Simulation summary

Q: What does PBE+D3(BJ) give for a 2D form of monoclinic SbVS4 in P2/m (layer count 2) (remark: doubtful)?
A: The mean density of states in a window of roughly ±0.2 eV centred on EF is 0.334 states/eV per atom.

Q: What does PBEsol+D3(BJ) give for a 2D form of monoclinic SnSSe in P2_1/m (layer count 2)?
A: The theoretical electronic band gap is 0.74 eV.
Experimentally, SnSSe (alloy, P-3m1) has a band gap of 1.59 eV (nanostructure, diffuse reflectance).

Task: estimate the DFT (PBE) result for CrB-type strontium monosilicide.
Answer: E_form -0.47 eV per atom
Measurements on it find a formation enthalpy of -103.4 kJ/mol (powder, 298 K, Knudsen effusion mass spectrometry and weight loss).

Task: estimate the vdW-DF result for CoNi2Si6 in P-3m1 (remark: doubtful: it includes the strain energy of another functional's geometry).
Answer: E_form -0.15 eV per atom

Q: What does DFT (PBEsol) give for the (010) surface of TaMo in Cmmm (13.8 Å film)?
A: The WF is 4.74 eV.

Q: What does DFT (PBEsol) give for the (001) surface of RbBSe3 in P21/c (11.9 Å film)?
A: The conduction band minimum below the vacuum level is 3.14 eV.

Task: estimate the rev-vdW-DF2 result for orthorhombic GeSi3 in Imm2.
Answer: mean atomic volume 21.1 Å^3/atom

Q: What does MACE-MPA-0 (machine-learned potential) give for tetragonal sodium iron arsenide (NaFeAs) in P4/nmm?
A: The mean atomic volume is 16.7 Å^3/atom.

Task: estimate the WC result for the (001) surface of rock-salt GaN in Fm-3m (6.4 Å film).
Answer: theoretical electronic band gap 0.00 eV
Experiment gives bulk GaN (2H, P63mc) a band gap of 3.39 eV (direct).

Task: estimate the vdW-DF result for cubic Zn3CdO4 in P-43m.
Answer: theoretical electronic band gap 0.61 eV
As measured, Zn3CdO4 (alloy, P63mc) has a band gap of 2.46 eV (film, near-band-edge luminescence).

Task: estimate the DFT (PBEsol) result for trigonal gadolinium oxyselenide (Gd2O2Se) in P-3m1.
Answer: net magnetization 2.80 μB/atom

Q: What does PBE+D3(BJ) give for α-strontium disilicide(001) (film 4.9 angstroms in thickness)?
A: The theoretical electronic band gap is 0.00 eV.
In experiments on bulk SrSi2 (P4132), the band gap is 0.04 eV (infrared optical conductivity).

Task: estimate the hybrid DFT (HSE06) result for a 2D form of lead bromochloride (PbBrCl).
Answer: VBM depth below vacuum 7.82 eV

Task: estimate the DFT (PBEsol) result for a sheet of α-TiNBr in Pmmn (2 layers).
Answer: theoretical electronic band gap 0.55 eV

Task: estimate the r2SCAN+rVV10 result for a sheet of GeBi2Te4 in R3m (1 layer).
Answer: E_form -0.14 eV per atom

Q: What does MACE-MPA-0 (machine-learned potential) give for rhombohedral SnGe(0001) in R-3m (14.3-Å-thick slab passivated with hydrogen)?
A: The surface energy γ relative to the bulk crystal and gas-phase H2 is 0.306 J/m^2.

Q: What does HSE06@PBE give for the (110) facet of cubic sodium sulfide (Na2S) in Fm-3m (film 15.8 angstroms in thickness)?
A: The theoretical direct gap Eg,dir is 3.443 eV.

Q: What does MACE-MPA-0 (machine-learned potential) give for the (10-10) surface of SiC in P63/mmc (12.4 Å film)?
A: The γ_surf is 1.66 J/m^2.
As measured, SiC (hexagonal, P63mc) has a mean surface energy of 3 J/m².

Q: What does DFT (PBEsol) give for γ-zirconium monohydride(101) in P4_2/mmc (film 8.2 angstroms in thickness) (remark: doubtful: it includes the strain energy of another functional's geometry)?
A: The γ_surf is 1.71 J/m^2.

Task: estimate the PET-MAD-S 1.6 (machine-learned potential) result for L21 ScAu2In(110) (film 7.1 angstroms in thickness).
Answer: γ_surf 1.04 J/m^2

Task: estimate the DFT (PBE) result for hcp zinc(0001) (film 9.8 angstroms in thickness).
Answer: mean nearest-neighbour (NN) spacing 2.656 Å, slab thickness d between the centres of the outermost atoms 7.286 Å and minimum atomic pair distance r_min 2.656 Å

Task: estimate the DFT (PBE) result for a neutral Si antisite on the Co site (Si_Co) in tetragonal Co2NiSi6 in I4/mmm (45-site supercell, all Δμ = 0 relative to the elemental phases).
Answer: ΔEf 2.91 eV

Q: What does PBE+D3(BJ) give for a 2D form of trigonal platinum disulfide (PtS2) in P-3m1 (layer count 3)?
A: The theoretical electronic band gap is 0.53 eV.
Experiment gives PtS2 (1T layered, P-3m1) a band gap of 1.03 eV (few layers, film, 3.8 nm, 77 K, STS).

Task: estimate the DFT (r2SCAN) result for the (010) facet of orthorhombic bismuth selenoiodide (BiSeI) in Pnma (film 8.4 angstroms in thickness).
Answer: conduction band minimum below the vacuum level 3.79 eV
When BiSeI (Pnma) is measured, the electron affinity is 4.1 eV (film, UPS ionisation energy minus the measured optical gap).

Task: estimate the DFT (PBEsol) result for a Zn dopant on an Au site (Zn_Au) (next to 5 In and 3 Sb) in rhombohedral Au2In3Sb in R3m (1-in-8 replacement).
Answer: length of lattice vector a 4.633 Å, c-axis length 23.12 Å, doped-site bond distance d_avg, averaged over the 8 nearest neighbours 2.864 Å and per-atom volume change ΔV/V0 -0.155 %

Q: What does DFT (PBE) give for a neutral Cu interstitial (Cu_i) in trigonal Ga2AlP3 in P3m1 (periodic cell with 24 atoms) (remark: doubtful)?
A: The net spin magnetic moment per cell is 0.001 μ_B and the maximum site-projected spin moment is 0.000 μ_B.

Task: estimate the DFT (LDA) result for a S dopant on a P site (S_P) in cubic LaFe4P12 in Im-3 (1-in-24 replacement) (remark: doubtful).
Answer: mean density of states in a window of roughly ±0.4 eV centred on EF 0.169 states/eV per atom

Q: What does DFT (PBE) give for a C dopant on a N site (C_N) (site 2 of 4) in monoclinic HfTi2N3 in P2/m (x_C = 16.7%)?
A: The length of lattice vector a is 5.360 Å, the length of lattice vector b is 3.108 Å, the c-axis length is 7.575 Å, the doped-site bond distance d_avg, averaged over the 6 nearest neighbours is 2.203 Å and the per-atom volume change ΔV/V0 is 1.081 %.

Q: What does HSE06@PBE give for monoclinic As2SSe2 in Cm?
A: The theoretical electronic band gap is 1.17 eV.
Experiment gives As2SSe2 (amorphous) an optical gap of 1.62 eV (298 K, photon energy where absorption coefficient is about 8 cm-1, optical transmission).

Q: What does MACE-MPA-0+D3(BJ) (machine-learned potential) give for a 2D form of monoclinic LiAuI4 in P2_1/c (number of layers: 1)?
A: The E_form is -0.67 eV per atom.

Task: estimate the DFT (PBEsol) result for the (110) surface of YPtSb in F-43m (9.2 Å film).
Answer: γ_surf 1.30 J/m^2

Task: estimate the DFT (LDA) result for Sn2SSe3 in P2/m.
Answer: E_form -0.36 eV per atom